First-principles data

In4Ga3As4Sb3 in R3m, +1% biaxial strain in the (0001) plane | MACE-MPA-0 (machine-learned potential) | atomic volume 30.2 Å3/atom
beta-tungsten trioxide in Pbcn, +3.6% uniaxial strain along [001] | HSE06 | atomic volume 14.0 Å3/atom; vs experiment: unstrained WO3 (P21/c): volume = 13.24 Å³/atom (diffraction)
C6H10N4O in P-1 | r2SCAN+D3(BJ) | atomic volume 9.8 Å3/atom; vs experiment: volume = 10.34 Å³/atom (123 K, diffraction)
D019 Fe3Ge in P63/mmc, -1.2% uniaxial strain along [0001] | PET-OMat-S (machine-learned potential) | atomic volume 11.9 Å3/atom; vs experiment: unstrained Fe3Ge (P63/mmc): volume = 12.21 Å³/atom (diffraction)
ZrCu4Cd in F-43m | PBEsol | atomic volume 14.0 Å3/atom
weberite-type CrNiNa2F7, -0.5% biaxial strain in the (001) plane | r2SCAN | atomic volume 12.1 Å3/atom; vs experiment: unstrained CrNiNa2F7 (Imma): volume = 12.37 Å³/atom (diffraction)
CaO6Br2 in C2/c | TM | atomic volume 14.7 Å3/atom
CuC6F5 in Cmcm | r2SCAN+D3(BJ) | atomic volume 11.7 Å3/atom